Simulation summary

We ran GGA-PBEsol on RhAgRb2Cl6 [Fm-3m, no. 225] and found that its reciprocal of the direction-averaged inverse hole effective mass is 2.431 m₀.
When phosphorus (P) [R-3m, no. 166] is calculated with DD-r²SCANH, the calculated minimum direct band gap is 4.934 eV. In experiments on P (black phosphorus (orthorhombic), Cmce), the band gap is 0.33 eV (4.4 K, scanning tunneling spectroscopy).
We ran LDA on HfFePd6 [P4/mmm] (-0.8% biaxial strain in the (001) plane) and found that its electronic DOS in a window of about ±0.2 eV centered on the Fermi energy is 0.547 states/eV per atom, its spin polarisation of the electronic states near the Fermi level is -24.94 %, its maximum local spin moment is 3.324 μB, its magnetocrystalline anisotropy energy (MAE, easy axis positive) is 0.015 meV per atom, its Ku is 0.168 MJ/m³ and its orbital moment of the most magnetic element is 0.084 μB.
When C32H30O8S2 [P-1, no. 2] (1 GPa) is calculated with rev-vdW-DF2 (remark: doubtful: the k-points may have missed a band edge, or a crossing of bands), the electron effective mass m* is 4.06 m₀.
We ran TASK on strontium lanthanum gallate (SrLaGaO4) [I4mm, no. 107] (lattice fixed to that of SrLaAlO4) and found that its calculated band gap is 4.57 eV.
When BaZnSb2 [P4/nmm] (+0.8% biaxial strain in the (001) plane) is calculated with HSE, the cell volume per atom is 30.6 Å³/atom.
We ran HSE on C6H16I2N2Pd [C2/c, no. 15] (2 GPa) and found that its calculated band gap is 2.65 eV.
When MnUBa2S6 [Fm-3m, no. 225] (ε_[110] = +0.5%, uniaxial) is calculated with TASK, the net magnetic moment μ is 0.50 Bohr magnetons per atom.
When Ti2Pd2SiGe [P21/m] (at 8 GPa) is calculated with GGA-PBEsol, the cell volume per atom is 14.2 Å³/atom.
We ran GGA-PBEsol on Fe6CSi2 [P-62m, no. 189] (FM spin arrangement) (remark: without LO-TO splitting) and found that its highest phonon wavenumber at q = 0 (without LO–TO splitting) is 555 cm^-1.
We ran SevenNet-l3i5 (machine-learned potential) on Y8Fe [P-62m] (remark: without LO-TO splitting) and found that its highest phonon wavenumber at q = 0 (without LO–TO splitting) is 153 cm^-1.
When MgCa5Te5S [Cm, no. 8] (-0.75% biaxial strain parallel to (100)) is calculated with HSE, the unit-cell parameter a is 7.677 angstrom, the b lattice parameter is 13.04 angstrom, the unit-cell parameter c is 7.577 angstrom, the crystal density is 4.170 g/cc, the average distance from each atom to its closest neighbor is 2.940 angstrom and the minimum distance from Ca to its nearest neighbors is 2.932 angstrom.